First-principles data

| compound | symmetry | system | expt. | method | remark | result |
|---|---|---|---|---|---|---|
| Sr2GaSiP | P21/m | - | - | r2SCAN | - | atomic volume 28.2 Å3/atom |
| CsPbBr3 | R-3c | - | CsPbBr3 (Pnma): volume 39.83 Å³/atom (diffraction) | r2SCAN-L | - | atomic volume 40.6 Å3/atom |
| RhCuO3 | C2/m | - | - | TASK | - | calculated VBM–CBM gap 0.00 eV |
| BeAg2SnTe4 | C2 | - | - | r2SCAN | - | ΔE relative to the I-42m configuration -36.18 meV/atom |
| CoPd2 | Immm | - | - | PBEsol | - | bulk modulus B0 209 GPa |
| In2GaAlSb2As2 | Cm | -1.6% strain applied along the [001] axis | - | r2SCAN | - | elastic strain energy 1.864 meV/atom; uniaxial stress (+ tensile, − compressive) -1.273 GPa |
| Hf3RuC2N2 | R-3m | constrained to the Hf3TaC2N2 lattice | - | PBEsol+DMFT | - | highest long-lived on-site d-electron moment in the paramagnetic (PM) phase 0.187 μ_B; max. d-shell μ_inst 1.489 μ_B; quasiparticle mass renormalization 1.149 |
| Ba2Sc2O5 | Pbam | at 6 GPa | - | HSE06 | - | d_max from Ba to its first coordination shell 2.912 Å; relative volume change -4.940 % |
| Pt6FeIr | P-3m1 | - | - | MACE-MPA-0 (machine-learned potential) | - | modulus of rigidity (Hill average) 70.92 GPa; Young's modulus E in the Hill approximation 194.0 GPa; elastic stiffness constant C11 387.9 GPa; elastic stiffness constant C12 203.5 GPa; elastic stiffness constant C13 165.6 GPa; elastic stiffness constant C33 361.5 GPa |
| kesterite Cu2ZnSiS4 | - | constrained to the Cu2ZnGeS4 lattice | - | HSE12s | - | me* 0.24 m0 |
| Sc2NiAl4Ge2 | I4/mmm | - | - | PET-OMat-S (machine-learned potential) | - | atomic volume 17.2 Å3/atom |
| Pt4Co4Ga | I4/mmm | - | - | AM05 | - | mean density of states in a window of roughly ±0.2 eV centred on EF 0.942 states/eV per atom; spin polarisation of the electronic states near the Fermi level -63.43 %; max. atomic spin moment ms 1.735 μ_B |
| C16H11IO | P1 | - | - | HSE06+D3 | - | calculated VBM–CBM gap 3.03 eV |
| Pb3Zn4Te7 | Cm | - | - | HSE06 | - | atomic volume 35.6 Å3/atom |
| Ni3Sn4 | C2/m | -3.6% uniaxial strain along [100] | - | HSEsol | doubtful: the average over energy may be far from the value at the Fermi level itself, and can even change the other way | mean density of states in a window of roughly ±0.2 eV centred on EF 0.315 states/eV per atom |
| LaAuCdAs2 | P3m1 | - | - | LDA | - | mean density of states in a window of roughly ±0.2 eV centred on EF 0.027 states/eV per atom |
| Cu2CdHfSe4 | I-42m | -0.5% strain applied along the [001] axis | - | HSE06 | - | calculated VBM–CBM gap 2.02 eV |
| CsICl6 | R-3 | -4.5% (0001) biaxial strain | - | DD-RSH-CAM | - | strong-absorption edge at α = 10 × 10⁴ cm⁻¹ 4.391 eV; reflectance at 589 nm 13.16 %; index of refraction n for 589 nm light 2.138; k (589 nm) 0.000; index of refraction n for 193 nm light 2.825; k (193 nm) 0.931 |
| In2GaAs3 | P-4m2 | - | - | r2SCAN0 | - | calculated VBM–CBM gap 1.37 eV |
| Ir7Al3 | C2/m | - | - | MS-PBEl | - | mean density of states in a window of roughly ±0.2 eV centred on EF 0.514 states/eV per atom |
| IrCo5Ni | Cmmm | +3% (100) biaxial strain | - | PBEsol | - | mean density of states in a window of roughly ±0.4 eV centred on EF 1.275 states/eV per atom; spin polarisation of the electronic states near the Fermi level -38.72 %; max. atomic spin moment ms 1.728 μ_B; elastic strain energy 16.66 meV/atom; avg. in-plane stress (+ = tension) 7.583 GPa |
| Fe6NiPtN2 | P4/mmm | P4/mmm order with 67% unlike pairs | - | BEEF-vdW | doubtful: it includes the strain energy of another functional's geometry | ΔE relative to the Fm-3m configuration -1.083 meV/atom |
| Ba3GeTe4 | P4/mmm | - | - | MACE-MPA-0 (machine-learned potential) | without LO-TO splitting | top zone-centre optical mode 133 1/cm |
| Sr4CuO5 | I4/m | - | - | PBEsol | - | atomic volume 15.3 Å3/atom |
| MgLi2SiS4 | Aem2 | - | - | PBEsol+D3(BJ) | - | calculated VBM–CBM gap 0.00 eV |
| A15 Mo3Pt | Pm-3n | at a pressure of 5 GPa | - | HSE06 | - | mean density of states in a window of roughly ±0.2 eV centred on EF 0.536 states/eV per atom |
| AuNdO2 | R-3m | - | - | SevenNet-0 (machine-learned potential) | - | E_form -1.70 eV atom⁻¹ |
| HfCr3Al2C2 | P3m1 | - | - | HSE06 | - | elastic stiffness constant C33 327.4 GPa; elastic stiffness constant C44 162.1 GPa; Poisson's ratio νH in the Hill approximation 0.205; polycrystalline longitudinal elastic wave velocity vl 7.293 km s⁻¹; aggregate shear-wave velocity VS 4.443 km s⁻¹; elastic Debye temperature θD 638.3 K |
| C10H12N2O4 | P-1 | - | - | TASK | doubtful | harmonic average of the effective mass of holes over crystal directions 2.094 m0 |
| Ir2Rh3Ag | P3m1 | +1.5% strain applied along the [0001] axis | - | SCAN+rVV10 | - | atomic volume 14.1 Å3/atom |
| Pt3CuGe6 | R-3m | +2% strain applied along the [0001] axis | - | r2SCAN | - | atomic volume 17.7 Å3/atom |
| WMoCo8Al2 | P3m1 | - | - | HSE06 | - | calculated VBM–CBM gap 0.00 eV |